Calculated properties

| Formula | Symmetry | Method | K0 [GPa] | expt. |
|---|---|---|---|---|
| Cu3 La3 Sb4 | #220 | r²SCAN | 74 | - |
| Bi3 Sb1 Se6 | #160 | r2SCAN+rVV10 | 34 | - |
| Mg2ZnP2 | P3m1 | r²SCAN | 71 | - |
| CuBiSbAs | P4/mmm | r²SCAN | 72 | - |
| Hf1 N2 Ti2 | #71 | GGA-PBEsol | 214 | - |
| Co3 Ge1 Sn5 | #12 | r²SCAN | 86 | - |
| Au5 Pd2 Zn1 | #55 | r²SCAN | 158 | - |
| Cd1 In1 Li1 Se3 | #8 | r2SCAN+rVV10 | 40 | - |
| Li6MnCl8 | Fm-3m | r2SCAN+U | 30 | - |
| Eu2MnSi2O7 | P-421m | r²SCAN | 91 | - |
| Al1 Sc2 Zn2 | #65 | r²SCAN | 84 | - |
| As4 Sc5 Te1 | #194 | r2SCAN+rVV10 | 89 | - |
| TiIrBe4 | F-43m | r²SCAN | 192 | - |
| ordered Mg0.75Hg0.25O | #31 | r²SCAN | 117 | - |
| Be1 P2 | #15 | r2SCAN+rVV10 | 97 | - |
| Ge4 Sc2 Ti3 | #62 | r²SCAN | 116 | - |
| Mo1 N1 Nb1 | #129 | r²SCAN | 304 | - |
| K8Pb3MgCl16 | C2/m | r2SCAN+rVV10 | 22 | - |
| Al1 N3 Y4 | #194 | r²SCAN | 120 | - |
| wolframite-type MgWO4 | #13 | r²SCAN | 150 | bulk modulus = 160 GPa (wolframite, powder, high-pressure x-ray diffraction) |
| Al4 As3 Cd1 P1 Se1 | #160 | r²SCAN | 73 | - |
| Ag6 Y1 Zn6 | #71 | r²SCAN | 100 | - |
| Zr26NbP27 | Fm-3m | r²SCAN | 142 | - |
| PbSb2O6-type MnSb2O6 | - | r²SCAN | 131 | - |